DFT results

At the HSE06 level, an isolated sheet of α-GeSe (Pnma, no. 62) (3-layer) shows a theoretical band-gap energy of 1.43 eV. When GeSe (Pnma) is measured, the band gap is 1.26 eV (nanostructure, 4 layers, diffuse reflectance).
At the HSE06@PBE level, a thin (11-20)-oriented layer of YKF4 (around 8 Å in thickness, indices relative to the ordered structure's axes) shows a VBM depth below vacuum of 9.43 eV.
At the r²SCAN level, a neutral Cu interstitial in Ge3Si3N8 (P-6) (28-atom cell) shows a theoretical maximum bandgap in the neighbourhood of the Fermi energy of 2.517 eV and a theoretical E_LUMO − E_HOMO of 0.000 eV.
According to MACE-MPA-0 (machine-learned potential), a Si_{Ge}^× center in Zn2GeSiN4 (Pc, no. 7) (32-atom cell, chemical potentials of the pure elements) has a ΔEf of -2.28 eV.